Calculated properties

With DFT-r2SCAN, we obtain for Hf3Cd2N2 (space group R-3m) a cell volume per atom of 15.8 Å³ per atom. Calculations on Sc7C2O6 (space group R-3m) with DFT-r2SCAN yield a cell volume per atom of 11.6 Å³ per atom. With DFT-r2SCAN, we obtain for LaMn2Ge2 (space group I4/mmm) a cell volume per atom of 19.7 Å³ per atom. Calculations on Cr7C5 (space group C2/m) with DFT-r2SCAN yield a cell volume per atom of 10.0 Å³ per atom. With DFT-r2SCAN, we obtain for Ta4W5Re3C8N4 (space group Imm2) a cell volume per atom of 10.4 Å³ per atom. With DFT-r2SCAN, we obtain for WReAlSi (space group P4/nmm) a cell volume per atom of 14.1 Å³ per atom. With HSEsol, we obtain for LuHfTaO6 (space group P212121) a cell volume per atom of 12.0 Å³ per atom. Calculations on CsCrGeSeS3 (space group R-3) with DFT-r2SCAN yield a cell volume per atom of 28.8 Å³ per atom. With DFT-r2SCAN, we obtain for Ba4Ta2S9 (space group Imm2) a cell volume per atom of 28.3 Å³ per atom. Calculations on BaYGaTaN3 (space group P21/m) with DFT-r2SCAN yield a cell volume per atom of 17.7 Å³ per atom. Calculations on Sc6Mg6ReAu11Sn12 (space group Pm) with DFT-r2SCAN yield a cell volume per atom of 22.4 Å³ per atom. Calculations on Ni23B6 (space group Fm-3m) with DFT-r2SCAN yield a cell volume per atom of 9.5 Å³ per atom. When Ni23B6 (Fm-3m) is measured, the volume is 10.74 Å³/atom (diffraction). With DFT-r2SCAN, we obtain for KVO3 (space group Pbcm) a cell volume per atom of 15.7 Å³ per atom. In the lab, it shows a volume of 15.87 Å³/atom (diffraction). Calculations on Si3N4 (space group C2/m) with DFT-r2SCAN yield a cell volume per atom of 12.1 Å³ per atom. In the lab, Si3N4 (P63/m) shows a volume of 10.39 Å³/atom (200 K, diffraction). With DFT-r2SCAN, we obtain for LiCo3B2 (space group P6/mmm) a cell volume per atom of 10.0 Å³ per atom. Calculations on ordered Cd0.5Zn0.5S (space group Pna21) with r2SCAN+rVV10 yield a cell volume per atom of 22.0 Å³ per atom.